DFT results

ordered Sn₀.₅Ge₁.₅C in Cm / DFT-LDA (remark: without LO-TO splitting) / ω_max(Γ) 1026 cm⁻¹
ZrV3Ru4 in Im-3m / HSE / magnetic moment per atom 0.4 Bohr magnetons per atom
SrAuGe in P6̄m2 / optB86b-vdW+U / V/N 25 A^3/atom
Hf2ZrS6 in Cm / mBEEF / V/N 23 A^3/atom
Nb2Cr3Mo in R-3m, +1% biaxial strain in the (0001) plane, other dimensions held / PET-OMat-S (machine-learned potential) (remark: without LO-TO splitting) / ω_max(Γ) 363 cm⁻¹
CaPtSiGe2 in I4mm, +2.4% biaxial strain in the (110) plane / DFT-LDA / V/N 19 A^3/atom
PdPt₂Te₆ in R3̄ / DFT-LDA / V/N 24 A^3/atom
YTlSnI6 in P312 / HSE / V/N 47 A^3/atom
Ti₂Ru₃Al in P4/mmm, +1.2% biaxial strain in the (001) plane / HSE / calculated energy band gap 0.0 eV
Cs₂SrF₄ in I4/mmm, -1% biaxial strain in the (001) plane / HISS+SOC / calculated energy band gap 8.7 eV
BiSeO in I4/mmm, at 6 GPa / GGA-PBEsol / frequency of the lowest Γ-point optical mode (negative values denote imaginary frequencies) 50.18 cm⁻¹
In₇P₂AsSb₄ in R3m / GGA-PBEsol / elastic constant C44 20.23 GPa / polycrystalline Poisson's ratio ν (Hill average) 0.304 / Vickers hardness (empirical model) 3.316 GPa / aggregate compressional wave velocity VP 3.778 km/s / aggregate shear-wave velocity VS 2.004 km/s / ΘD (elastic) 212.3 K
AgZn₄ in C2/m / PET-MAD-S 1.6 (machine-learned potential) / modulus of rigidity (Hill average) 14.24 GPa / modulus of elasticity (Hill average) 40.42 GPa / polycrystalline Poisson's ratio ν (Hill average) 0.419 / aggregate compressional wave velocity VP 3.522 km/s / aggregate shear-wave velocity VS 1.312 km/s / ΘD (elastic) 180.5 K
MgZn₂SSe₂ in I4̄m2, +2% biaxial strain in the (100) plane / PBEsol+D3(BJ) / calculated energy band gap 1.6 eV
WPtCd in P4/nmm, -1.5% biaxial strain in the (001) plane / MACE-MPA-0 (machine-learned potential) / V/N 17 A^3/atom
Zn₂Ga₂O₅ in R3m, +3% biaxial strain in the (10-10) plane / r2SCAN+D4 / V/N 11 A^3/atom
ZrSi₃CGe₃ in Amm2 / mBEEF (remark: doubtful: the cell isn't fully relaxed) / D(E) averaged from about 0.2 eV below to about 0.2 eV above EF 0.351 states/eV per atom
Mg4BrClI6 in Cm / CAM-B3LYP / calculated energy band gap 7.2 eV
Cu₃Mn in R3̄m / PET-OMat-S (machine-learned potential) (remark: not the ground state) / elastic constant C11 272.6 GPa / elastic constant C12 137.6 GPa / elastic constant C13 141.1 GPa / elastic constant C33 322.4 GPa / elastic constant C44 30.95 GPa
GaN in Cmc2₁ / SCAN0 / calculated energy band gap 4.0 eV [experiment: GaN (phase not stated): band gap = 3.5 eV (direct, at low temperature)]
PbZn₄S₄Te in R3m / optB88-vdW (remark: doubtful: it includes the strain energy of another functional's geometry) / ΔEf -0.7 eV atom⁻¹
Ti2PtN in R-3m / r2SCAN+SOC / ΔEf -1.4 eV atom⁻¹
MgTe in R3m, at 1 GPa / LC-ωPBE / calculated energy band gap 8.0 eV [experiment: MgTe (F-43m) at ambient pressure: band gap = 3.6 eV]
Hf₂TaW₂N₅ in P3m1, on the lattice of Ti2TaW2N5 / GGA-PBEsol / room-temperature resistivity 26 μΩ·cm
ordered Ga₀.₅Al₀.₅N in R3m / DFT-LDA / ΔEf -1.2 eV atom⁻¹
CrGe₂ in I4/mmm / HSE / V/N 13 A^3/atom
TiPt₅P in P4/mmm / GGA-PBEsol / elastic constant C33 359.3 GPa / elastic constant C44 65.36 GPa / polycrystalline Poisson's ratio ν (Hill average) 0.364 / aggregate compressional wave velocity VP 4.566 km/s / aggregate shear-wave velocity VS 2.112 km/s / ΘD (elastic) 287.4 K
LaScO₃ in R3c / r²SCAN / ΔEf -3.8 eV atom⁻¹
Ag2Ga2SSe3 in C2 / DFT-LDA / frequency of the lowest Γ-point optical mode (negative values denote imaginary frequencies) 35.58 cm⁻¹
HfTi₂S₆ in C2/m / MS2 (remark: doubtful: it includes the strain energy of another functional's geometry) / ΔEf -1.5 eV atom⁻¹
In4BSb5 in R3m / r²SCAN / bulk elastic modulus 48 GPa
hcp Fe, +1.5% biaxial strain in the (11-20) plane / HSE / V/N 10 A^3/atom [experiment: unstrained Fe (Im-3m): volume = 11.78 Å³/atom (298 K, diffraction)]